DFT results

- ZrAu$_2$Zn (Fm-3m): r2SCAN+rVV10 heat of formation -0.51 eV per atom
- Zr$_2$Ir$_2$Zn (Immm): r2SCAN heat of formation -0.79 eV per atom
- hexagonal ReB$_2$: r2SCAN+rVV10 heat of formation -0.46 eV per atom
- MgCu$_{26}$ (Fm-3m): r2SCAN heat of formation 0.00 eV per atom
- Sr$_2$CuO$_2$Cl (R-3m): r2SCAN+rVV10 heat of formation -2.42 eV per atom
- Ba$_2$AuO$_2$Br (R-3m): r2SCAN+rVV10 heat of formation -2.21 eV per atom
- GaAs: r2SCAN heat of formation -0.45 eV per atom; vs measured: formation enthalpy = -74 kJ/mol (zincblende)
- BaTa$_2$O$_6$ (P-31m): r2SCAN heat of formation -3.27 eV per atom
- YTa3O9 (Pmc21): r2SCAN heat of formation -3.30 eV per atom
- Sc$_2$Au (Pnma): LDA heat of formation -0.70 eV per atom
- LiNi$_2$Si (Fm-3m): r2SCAN heat of formation -0.48 eV per atom
- AcMg$_2$Ga$_2$ (P4/mmm): r2SCAN heat of formation -0.45 eV per atom
- YCu31 (Pm-3m), no spin: r2SCAN heat of formation 0.03 eV per atom
- AlSi$_{31}$ (I-43m): r2SCAN heat of formation 0.03 eV per atom
- Mg$_{26}$NiO$_{27}$ (Fm-3m): r2SCAN heat of formation -2.93 eV per atom
- Y$_2$Ir$_2$Ga (Immm): r2SCAN heat of formation -0.94 eV per atom
- FeGa3 (P42/mnm): r2SCAN heat of formation -0.10 eV per atom; vs measured: formation enthalpy = -0.257 eV/atom (powder, 298 K, direct synthesis calorimetry)
- Ca$_{15}$MnS$_{16}$ (Im-3m): r2SCAN heat of formation -2.36 eV per atom
- LaRhGe$_2$ (Cmcm): r2SCAN+rVV10 heat of formation -0.94 eV per atom
- NaLuS$_2$ (R-3m): HSE06 heat of formation -2.01 eV per atom
- ThCr2Si2-type SrCo$_2$Si$_2$ (I4/mmm): PBEsol heat of formation -0.58 eV per atom
- Ga$_{27}$SbAs$_{26}$ (F-43m): r2SCAN heat of formation -0.44 eV per atom
- Li$_2$RhPb (F-43m): r2SCAN+rVV10 heat of formation -0.32 eV per atom
- Ba$_2$CuO$_2$I (R-3m): r2SCAN+rVV10 heat of formation -2.16 eV per atom
- YGeBr (P-3m1): r2SCAN+D4 heat of formation -1.29 eV per atom
- ScAu$_4$ (I4/m): r2SCAN heat of formation -0.58 eV per atom; vs measured: formation enthalpy = -286.5 kJ/mol (high-temperature direct synthesis calorimetry)
- CuAl2-type Mo$_2$B: r2SCAN+rVV10 heat of formation -0.34 eV per atom; vs measured: formation enthalpy = -106.8 kJ/mol, or -0.369 eV/atom (tetragonal)
- Ca$_2$MgIr$_2$ (Immm): r2SCAN heat of formation -0.43 eV per atom
- Na$_7$Lu$_8$PtS$_{16}$ (P1): HSE06 heat of formation -1.90 eV per atom
- Li$_2$RhIn (F-43m): r2SCAN+rVV10 heat of formation -0.38 eV per atom
- Ga$_{27}$SiAs$_{26}$ (F-43m): r2SCAN heat of formation -0.42 eV per atom